Within PBE, Nb2TiHf3N6 in C2/m (+3% [001] uniaxial strain) is found to have a volume per atom of 11.2 Å³ per atom.
ZnInGaTe4 in C2 was studied in PBEsol (remark: doubtful: it relaxed to a cell whose proportions differ from the given one's by over 8%), where its volume per atom equals 31.1 Å³ per atom.
Within PET-MAD-S 1.6+D3(BJ) (machine-learned potential), Ge3Si3N8 in P-6 (-1.5% isotropic strain within the (0001) plane) is found to have a volume per atom of 10.9 Å³ per atom.
Within r2SCAN, Zn8CdMgSe10 in P3m1 (+1.5% isotropic strain within the (10-10) plane) is found to have a volume per atom of 24.1 Å³ per atom.
wurtzite zinc selenide was studied in r2SCAN, where its volume per atom equals 22.8 Å³ per atom. Measurements on it find a volume of 22.39 Å³/atom (diffraction).
Within revPBE, face-centered cubic silver is found to have a volume per atom of 18.4 Å³ per atom. Measurements on Ag (Fm-3m) find a volume of 17.06 Å³/atom (diffraction).
Within AM05, ideal β-cristobalite GeO2 in Fd-3m (-1% biaxial strain in the (110) plane) is found to have a volume per atom of 21.3 Å³ per atom. In experiments on unstrained GeO2 (P42/mnm), the volume is 9.23 Å³/atom (diffraction).
AgCo in R-3m (+2.25% [0001] uniaxial strain) was studied in LDA, where its volume per atom equals 13.4 Å³ per atom.
Within rigid-ion Morse (force field), t-zirconium dioxide (external pressure of 4 GPa) (remark: doubtful: this method may have relaxed the cell to another structure than the given one) is found to have a volume per atom of 10.9 Å³ per atom. As measured, ZrO2 (P42/nmc) at ambient pressure has a volume of 11.13 Å³/atom (diffraction).
Within PBEsol, Mn2ScSb2 in P-3m1 (-2.4% isotropic strain within the (0001) plane) is found to have a volume per atom of 20.8 Å³ per atom.
MoTa in Cmmm was studied in WC, where its volume per atom equals 16.5 Å³ per atom.
ZnMg2N2 in I4/mmm was studied in PET-OMat-S (machine-learned potential), where its volume per atom equals 12.2 Å³ per atom.